Computed values

Crystal & Symmetry & Case & experimental value & Functional & Remark & Result \\
\hline
Sc3Zr5Si & Fmm2, No. 42 & - & - & HSE06 & - & energy of formation -0.11 eV/atom \\
Sc4ZnMgSe8 & F-43m, No. 216 & - & - & r2SCAN & - & hole mass (harmonic mean over directions) 0.405 m_e; energy of mixing from MgSc2Se4 and ZnSc2Se4 in the Fd-3m structure 1.879 meV/atom \\
CoTi4 & I4/m, No. 87 & Ir atom occupying a Co lattice site, on 1 of 5 sublattice sites & - & MS-PBEl & doubtful: it includes the strain energy of another functional's geometry & substitution energy -1.47 eV \\
Al3Zn4CuLa2 & P-4m2, No. 115 & neutral Al-on-La antisite defect, relative to the pure elements, supercell of 30 atoms & - & HSE06 & doubtful: it includes the strain energy of another functional's geometry & defect formation energy 3.58 eV \\
HfTa2N & P4/nmm & - & - & PBEsol & - & density of states within about 0.2 eV of the Fermi level 0.641 states/eV per atom; shear modulus (Hill average) 81.70 GPa; Young's modulus (Hill average) 218.9 GPa; elastic constant C11 294.9 GPa; elastic constant C12 197.8 GPa; elastic constant C13 177.0 GPa \\
AuW & Pm-3m, No. 221 & (110)-oriented surface, film thickness 4.5 Å & - & PBEsol & - & work function 5.07 eV \\
Ni4PdFe & C2/m, No. 12 & (100)-oriented surface, film thickness 3.8 Å & - & r2SCAN & - & net moment 1.16 μB/atom \\
Mo & Im-3m & Si substituting for Mo, 1 in 32 & - & HSE06 & - & density of states within about 0.4 eV of the Fermi level 0.441 states/eV per atom \\
IrTa & I4_1/amd, No. 141 & Nb atom occupying a Ta lattice site, on 1 of 18 sublattice sites & - & r2SCAN & - & lattice constant a 3.899 Å; lattice constant c 8.378 Å; mean distance from the doped site to its 12 nearest neighbours 2.828 Å; change in volume per atom 0.009 % \\
W2Se3Te & P2/m & - & - & r2SCAN+D3(BJ) & - & mean spacing of the layers 6.716 Å \\
MoNaF6 & Fm-3m, No. 225 & - & volume = 17.19 Å³/atom (diffraction) & r2SCAN & - & volume 17.7 Å³/atom \\
Zn2CdSeTe2 & I-4m2, No. 119 & - & - & r2SCAN & - & hole mass (harmonic mean over directions) 0.231 m_e \\
Ag4CuIn & P3m1 & (11-20) surface, 8.8 Å film & - & r2SCAN & - & work function 4.11 eV \\
ErPdCu4 & F-43m & Li substituting for Pd, 1 in 4 & - & PET-OMat-S (machine-learned potential) & - & substitution energy 1.02 eV \\
MnFe3Co & Imm2 & - & - & HSE06 & - & calculated band gap 0.00 eV \\
WMo2VTe8 & P3m1 & - & - & LDA & doubtful: the moment doesn't fit the electron count, so bands are partly filled on this k-mesh & largest spin moment on one atom 0.828 μB \\
Nb2GeO6 & Cc, No. 9 & - & - & HSEsol & - & calculated widest gap near the Fermi level 2.727 eV; calculated gap between filled and empty levels 2.727 eV; shear modulus (Hill average) 65.03 GPa; Young's modulus (Hill average) 164.4 GPa; Poisson's ratio (Hill average) 0.264 \\
NiAl6 & R-3 & - & - & PET-OMat-S (machine-learned potential) & - & volume 15.1 Å³/atom \\
Cu4AlGa3Se2Te6 & P1 & - & - & HSE06 & - & calculated band gap 0.69 eV \\
Co4MoNb & P-3m1, No. 164 & (10-10)-oriented surface, film thickness 8.1 Å & - & PBEsol & - & surface energy 3.00 J/m2 \\
CuBSSe & Cc, No. 9 & (010)-oriented surface, film thickness 7.2 Å & - & HISS & - & ionization energy 6.21 eV \\
Mo3Ti & Fm-3m, No. 225 & Sc atom occupying a Ti lattice site, on 1 of 8 sublattice sites & - & r2SCAN+SOC & - & density of states within about 0.4 eV of the Fermi level 0.823 states/eV per atom \\
TcSrO3 & C2/m, No. 12 & (110)-oriented surface, film thickness 10.4 Å & - & PBEsol & - & ionization energy 3.71 eV \\
TiTa3C4 & R-3m, No. 166 & - & - & PBEsol & - & energy of formation -0.77 eV/atom \\
CrRh5 & P-62m & (10-10) surface, 4.0 Å film & - & r2SCAN & - & work function 4.25 eV \\
GaSc3O & Pm-3m, No. 221 & F atom occupying an O lattice site, on 1 of 7 sublattice sites & - & r2SCAN & - & density of states within about 0.4 eV of the Fermi level 0.697 states/eV per atom \\
AlSc4Mg3 & P4/mmm, No. 123 & (110)-oriented surface, film thickness 7.4 Å & - & vdW-DF2 & doubtful: it includes the strain energy of another functional's geometry & surface energy 1.01 J/m2 \\
rhombohedral BiFeO3 & R3c & - & ordered moment = 3.75 μB (R3c, for Fe) & BEEF-vdW & - & largest spin moment on one atom 3.706 μB \\
Mo2Nb2S5Se3 & P1, No. 1 & - & - & HSE06+D3(BJ) & doubtful: the cell's symmetry or starting geometry may have kept it from a lower structure & density of states within about 0.4 eV of the Fermi level 0.374 states/eV per atom \\
Cu4Pd5 & I4/mmm, No. 139 & (101)-oriented surface, film thickness 10.1 Å & - & SOGGA & - & density of states within about 0.2 eV of the Fermi level 1.051 states/eV per atom \\
AlAg2Au5 & Pbam, No. 55 & - & - & r2SCAN & - & density of states within about 0.4 eV of the Fermi level 0.244 states/eV per atom \\
Ni3TiSi4 & Pmc2_1, No. 26 & neutral Ni vacancy defect (8-fold site), relative to the pure elements, supercell of 32 atoms & - & MACE-MPA-0 (machine-learned potential) & - & defect formation energy 1.85 eV \\